LaIr<sub>4</sub>B<sub>4</sub> (P4<sub>2</sub>/n, tetragonal) by r2SCAN meta-GGA → ρ<sub>calc</sub> 13.39 g/cm^3, E<sub>coh</sub> per atom 6.99 eV atom⁻¹, Fermi-level density of states 0.25 per eV per atom
B2 OsAl by r2SCAN meta-GGA → formation energy -0.44 eV atom⁻¹; vs experiment: formation enthalpy -77 kJ/mol (powder, direct synthesis calorimetry)
Ba3PbNd8Pd4O20 (#30) by HSE06 hybrid DFT (remark: 4f levels left out) → computed energy gap 4.15 eV
+0.5%-strained surface terminated by HO–Si–NH–Si(O)(O)–OH dimers by VASP (PBE, initial state) → O 1s core-level shift -0.56 eV, Si 2p core-level shift of the right atom 1.62 eV
Pb<sub>2</sub>(BO<sub>3</sub>)Br (P321, trigonal) by r2SCAN+rVV10 → ρ<sub>calc</sub> 6.46 g/cm^3, E<sub>compound</sub> − E<sub>competing</sub> phases -4 meV atom⁻¹, E<sub>coh</sub> per atom 5.01 eV atom⁻¹
NiTi<sub>2</sub>Te<sub>4</sub> (C2/m, monoclinic) by HSE06 hybrid DFT → computed energy gap 0.00 eV
DyPtSn (P-62m, hexagonal) by r2SCAN meta-GGA (remark: 4f levels left out) → computed energy gap 0.00 eV
H|Si1Ge2Si1|NC at −2% strain with 19×10¹² electrons per cm² by our DFT code (LDA, charged gate) → electric-field-induced change in E<sub>g</sub> -49 meV, V<sub>gate</sub> 2.36 V, capacitive equivalent oxide thickness (CET) 1.62 nm